Simulation summary

rock salt lanthanum monoselenide (Fm-3m, #225) / r2SCAN / V/N 28.4 A^3/atom; vs measured: volume = 27.82 Å³/atom (diffraction)
cubic MgPbF6 (Fm-3m, #225) / PBEsol / V/N 16.7 A^3/atom; vs measured: MgPbF6 (R-3): volume = 13.88 Å³/atom (diffraction)
rock salt chromium monocarbide / r²SCAN-L / V/N 8.9 A^3/atom
monoclinic Pt4Au (C2/m, #12) / LDA / V/N 15.1 A^3/atom